[SevenNet-l3i5 (machine-learned potential)] tetragonal Ca2ZrTiO6 in P4/mmm, in the Sr2ZrTiO6 lattice: incompressibility = 148 GPa
[GW (G₀W₀@PBE)] wurtzite SiGe, [1-100] axis strained uniaxially by -1.5%: calculated band gap E_g = 0.62 eV [lab value: Si0.5Ge0.5 (alloy, amorphous): optical gap = 1.45 eV (film, hydrogenated a-Si,Ge:H, about 50 at.% Ge, glow discharge, Tauc plot)]
[r²SCAN] Pb3SnTi2O9 in Pm (remark: doubtful): direction-averaged hole mass m_h (harmonic mean) = 0.608 m₀
[r²SCAN] NbN in Fm-3m: average v_F = 8.989 10⁵ m/s, G_Hill = 127.5 GPa, Young's modulus E in the Hill approximation = 338.3 GPa, E − E(P63/mmc) = 203.8 meV/atom, ν (Hill average) = 0.327, aggregate compressional wave velocity V_P = 7.736 km s⁻¹ [lab value: shear modulus = 165 GPa (Voigt average of elastic constants measured by neutron scattering), Young's modulus = 360 GPa (cubic, 298 K), Poisson's ratio = 0.26 (sound velocity); NbN (hexagonal epsilon-NbN, P63/mmc): longitudinal speed of sound = 8.77 km/s (ceramic, 300 K, ultrasonic interferometry)]
[rSCAN] Mn in Fm-3m (remark: doubtful): density of electronic states g(E) within roughly 0.2 eV on either side of the Fermi level = 1.390 states/eV per atom, average v_F = 4.117 10⁵ m/s
[PBE0@PBE] orthorhombic BaSrZr2O6 in Amm2: calculated E_g^dir = 6.118 eV
[GGA-PBEsol] monoclinic MgCd4Zn3O8 in Pm, [001] axis strained uniaxially by -2.4% (remark: doubtful: the gap is so narrow that the bands may be inverted): average electron effective mass = 0.07 m₀
[GGA-PBE] cubic CoFe in Fd-3m: magnetization M = 2.09 μB per atom [lab value: CoFe (phase not stated): saturation moment per atom = 2.4 μB (293 K)]
[MACE-MPA-0 (machine-learned potential)] Cu2AlSb in Pmn21: cell volume per atom = 17.1 Å³/atom
[GGA-PBEsol] Ta in Im-3m: crystallographic density D_x = 17.04 g/cm3, mean nearest-neighbour distance = 2.840 Å, lattice constant a = 3.279 Å, minimum distance from Ta to any other atom = 2.840 Å [lab value: density = 16.7 g/cm³, a = 3.3 Å (bcc, bulk)]
[GGA-PBE] cubic MnLi in Pm-3m (remark: not the ground state): magnetization M = 1.84 μB per atom
[PBE+U] tetragonal Rb2KMnF5 in P4/mbm: magnetization M = 0.56 μB per atom
[GGA-PBEsol] scheelite-type zirconium germanate, +1.2% biaxial strain parallel to (110): calculated E_g^dir = 3.984 eV
[PET-OMAD-S (machine-learned potential)] monoclinic Nb2Mo4IrPt in Pm, [010] axis strained uniaxially by +1.6%: energy difference ΔE with respect to the unstrained lattice = 4.073 meV/atom, uniaxial normal stress (compression negative) = 5.190 GPa
[GGA-PBE] TaVO5 in I4mm: cell volume per atom = 17.4 Å³/atom [lab value: TaVO5 (Pnma): volume = 16.19 Å³/atom (diffraction)]
[GW (G₀W₀@PBE)] 2H-SiC in P63mc, +1.5% biaxial strain in the (0001) plane: calculated band gap E_g = 3.27 eV [lab value: unstrained SiC (2H, P63mc): band gap = 3.33 eV]
[r²SCAN+rVV10] yavapaiite-type BaMoP2O8, +1.6% biaxial (001) strain at constant perpendicular cell length (remark: doubtful: differences from other cells or methods may come from unequal k-meshes, smearings or other settings): maximum spin magnetic moment on a single atom = 1.758 Bohr magnetons [lab value: unstrained BaMoP2O8 (monoclinic yavapaiite-type, C2/m): ordered moment = 1.42 μB (for Mo, 1.5 K, neutron powder diffraction)]
[PET-OMAD-S (machine-learned potential)] monoclinic W4Mo2Ir3Ag3 in Pm: E_form = 0.21 eV atom⁻¹
[PBE+D3(BJ)] KLaSn2O6 in P4/mmm, -1% uniaxial strain along [001]: average electron effective mass = 0.22 m₀
[GGA-PBEsol] monoclinic W3Mo2Si10 in C2/m, [010] axis strained uniaxially by +3%: cell volume per atom = 13.6 Å³/atom
[revPBE] Ag6AlBi in Pmm2, +1.5% uniaxial strain along [010]: calculated band gap E_g = 0.00 eV
[GGA-PBEsol] CuInO2 in P3m1: crystallographic density D_x = 6.479 g/cm3, mean nearest-neighbour distance = 2.052 Å, lattice constant a = 3.419 Å, lattice parameter c = 5.325 Å, average distance from the In site to its 4 nearest neighbors = 2.113 Å
[LAK] rhombohedral Sc2Y3In3O12 in R3 (remark: doubtful: it includes the strain energy of another functional's geometry): E_form = -3.16 eV atom⁻¹
[PET-OMat-S (machine-learned potential)] YCoC2 in Amm2: cell volume per atom = 12.0 Å³/atom